First-principles data

AgCu2Al (space group Pmmn, orthorhombic), (100) facet, slab thickness = 8.6 Å
functional: DFT (PBEsol)
work function: 4.81 eV

Pb8Sn2Se3S3Te4 (space group Amm2)
functional: DFT (PBEsol)
volume: 29.4 Å³ per atom

MgVO3 (space group Cmcm)
functional: HISS
remark: doubtful
calculated widest gap near the Fermi level: 5.417 eV

HfZr2STe5 (space group Cm, monoclinic), two-dimensional structure, 2-layer slab
functional: DFT-LDA
work function: 5.19 eV

Mn2Zn5, thin film exposing the (001) face, ~10 Å thick ({11-23} of the parent hexagonal lattice), outermost Mn replaced by Ni
functional: r2SCAN meta-GGA
remark: doubtful
work function: 4.29 eV

spinel CdIn2O4 (space group Fd-3m), Cu substituting for In, 1 in 8
functional: DFT (PBEsol)
net spin moment of the cell: 2 μB
largest spin moment on one atom: 0.904 μB

Cu2ZnGeTe4 (space group I-4), Nb substituting for Ge, 1 in 4
functional: rMS-RPBEl
remark: doubtful: it includes the strain energy of another functional's geometry
substitution energy: 0.60 eV

TaSnSe2 (space group P6_3/mmc, hexagonal), (11-20) facet, slab thickness = 5.1 Å
functional: r2SCAN meta-GGA
mean distance to the nearest neighbour: 2.630 Å
distance between the film's outermost nuclei: 3.841 Å
shortest distance between two atoms: 2.484 Å

In2AlAs2Sb (space group I-4m2, tetragonal)
functional: PET-OMat-S (machine-learned potential)
energy of formation: -0.23 eV per atom

Ag2ZnIn (space group I4/mmm, tetragonal), (100) facet, slab thickness = 8.3 Å
functional: DFT (PBEsol)
density of states within about 0.2 eV of the Fermi level: 0.366 states/eV per atom

Hf5Al (space group P-62m, hexagonal)
functional: rMS-RPBEl
density of states within about 0.4 eV of the Fermi level: 0.762 states/eV per atom

Yb2Pd5Pt (space group I4/mmm, tetragonal)
functional: PET-OMat-S (machine-learned potential)
energy of formation: -0.95 eV per atom

La3Bi2Te (space group Immm, orthorhombic), neutral H_i, 30-atom supercell
functional: DFT (PBEsol)
density of states within about 0.4 eV of the Fermi level: 0.384 states/eV per atom

V2PdAuS4 (space group P-3m1, trigonal), Ta_V, 1 of 8 replaced
functional: r2SCAN meta-GGA
density of states within about 0.4 eV of the Fermi level: 0.403 states/eV per atom

CuAlCl4 (cuprous aluminum tetrachloride) (space group I-4, tetragonal), Zn_Cu, dopant: Zn, 20%
functional: PBEsol+D3
net spin moment of the cell: 1 μB
largest spin moment on one atom: 0.404 μB

TaIr5 (space group Cmmm, orthorhombic), (010) facet, slab thickness = 17.4 Å
functional: vdW-DF2
work function: 5.36 eV

MgLaCuZn (space group F-43m, cubic)
functional: HSE06 hybrid DFT
density of states within about 0.4 eV of the Fermi level: 0.466 states/eV per atom

Zr2WTi2C5 (space group R3m, rhombohedral), Ta_Zr (site 1 of 2), 1 of 8 replaced
functional: DFT (PBEsol)
density of states within about 0.4 eV of the Fermi level: 0.273 states/eV per atom

KNaTiF6 (space group P312, trigonal)
functional: HSE12
calculated widest gap near the Fermi level: 7.951 eV
calculated gap between filled and empty levels: 7.951 eV

Cd2Zn3SSe4 (space group C2, monoclinic), (100) facet, slab thickness = 18.2 Å
functional: r2SCAN meta-GGA
ionization potential: 5.71 eV

Ta4Al2CN (space group P-3m1, trigonal), (11-20) facet, slab thickness = 7.5 Å
functional: DFT-LDA
remark: doubtful: it includes the strain energy of another functional's geometry
surface energy: 3.03 J/m²

CdCo2F6 (space group P-31m, trigonal)
functional: DFT (PBEsol)
remark: without LO-TO splitting
top optical phonon: 464 cm⁻¹

Nb2B (space group Pnnm)
functional: DFT (PBEsol)
density of states within about 0.4 eV of the Fermi level: 0.748 states/eV per atom

BaPdP (space group I4_1md, tetragonal), (100) facet, slab thickness = 8.7 Å
functional: r2SCAN+SOC
work function: 2.67 eV

CuBSe2 (space group Pna21), Te substituting for Se (site 1 of 2), 1 in 16
functional: DFT (PBEsol)
calculated widest gap near the Fermi level: 1.526 eV
calculated gap between filled and empty levels: 1.526 eV

Ag8SbAsP (space group C2)
functional: r2SCAN meta-GGA
remark: doubtful: the cell and its end members may not have kept one structure
energy of mixing from Ag8SbP2 and Ag8SbAs2 in the C2/m structure: 2.398 meV/atom

IrF4 (iridium tetrafluoride) (space group Fdd2, orthorhombic), (100) facet, slab thickness = 14.0 Å
functional: DFT-LDA
electron affinity: 7.30 eV

Li4SrAs2 (space group R-3m), (11-20) surface, 4.4 Å film
functional: HSE06 hybrid DFT
calculated band gap: 1.20 eV

tetragonal zircon bismuth vanadate (space group I4_1/amd, tetragonal)
functional: evGW0@PBEsol
calculated widest gap near the Fermi level: 4.833 eV
calculated gap between filled and empty levels: 4.833 eV

Sn5Ge11 (space group Cm, monoclinic), In_Sn (site 1 of 5), 1 of 15 replaced
functional: r2SCAN meta-GGA
lattice constant a: 7.273 Å
lattice constant b: 4.199 Å
lattice constant c: 27.91 Å
mean distance from the doped site to its 4 nearest neighbours: 2.740 Å
change in volume per atom: -0.338 %

cubic hafnium(IV) nitride (space group I-43d, cubic), Ag_Hf, 1 of 24 replaced
functional: HSE06 hybrid DFT
calculated widest gap near the Fermi level: 1.312 eV
calculated gap between filled and empty levels: 0.000 eV
measured: undoped Hf3N4 (I-43d): band gap = 2.05 eV (soft X-ray absorption and emission spectroscopy)

MgCdZnSe3 (space group P6_3mc, hexagonal), (10-10) facet, slab thickness = 7.2 Å
functional: r2SCAN meta-GGA
ionization potential: 5.96 eV